Computed values

cubic perovskite lead metastannate, at 6 GPa; HSE; calculated smallest direct gap: 4.409 eV; vs observed: PbSnO3 (Fd-3m) at ambient pressure: band gap 2.8 eV (powder, UV-vis diffuse reflectance)
ordered KBr0.5Cl0.5 (P4/mmm, #123); PBE0@PBE; calculated smallest direct gap: 6.460 eV
ordered W0.5Mo0.5Te2 (P-6m2, #187); PBE0; calculated smallest direct gap: 2.064 eV
Li6MoO8Si (Pm, #6); HSE06@PBE; calculated smallest direct gap: 4.680 eV
ordered Zr0.5Hf0.5O2 (C2, #5); GW (G₀W₀@PBE); calculated smallest direct gap: 6.370 eV
anatase hafnium(IV) oxide (I4_1/amd, #141); GW (G₀W₀@PBE); calculated smallest direct gap: 6.555 eV; vs observed: HfO2 (monoclinic, P21/c): smallest direct gap 5.61 eV (powder, 300 K, diffuse reflectance)
gallium(I) iodide (C2/m, #12); HSE06@PBE; calculated smallest direct gap: 1.598 eV
ordered YSc2.5Ga0.5N4 (P4/mmm, #123), (001) in-plane biaxial strain of +1%; revPBE (remark: doubtful: the gap is so narrow that the bands may be crossed or inverted); calculated smallest direct gap: 0.140 eV
OSSr2 (P4/mmm, #123), lattice fixed to that of Ba2SO; GGA-PBEsol; calculated smallest direct gap: 2.031 eV
Ba2Cu5S6Y (C2/m, #12), (100) in-plane biaxial strain of -0.75%; GGA-PBE; calculated smallest direct gap: 1.077 eV
Mo2O12TeW (P4, #75), (100) in-plane biaxial strain of -0.75%; GLLB-SC; calculated smallest direct gap: 2.210 eV
LaLuY2O6 (P3m1); PW91; calculated smallest direct gap: 4.051 eV
51R-SiC (R3m), +1.5% biaxial strain in the (0001) plane; GGA-PBE; calculated smallest direct gap: 3.074 eV; vs observed: unstrained SiC (cubic, F-43m): smallest direct gap 6.0 eV (300 K)
Cl6Cs2PbSn (P4/m, #83), -3% strain applied along the [110] axis; HSE06@PBE; calculated smallest direct gap: 1.896 eV
Al3Ga2N8Y3 (Pm, #6), lattice fixed to that of In3Ga2Al3N8; LDA; calculated smallest direct gap: 2.387 eV
STeW (Pm, #6), +2% biaxial strain parallel to (001), zero out-of-plane strain; PBE0@PBE; calculated smallest direct gap: 1.574 eV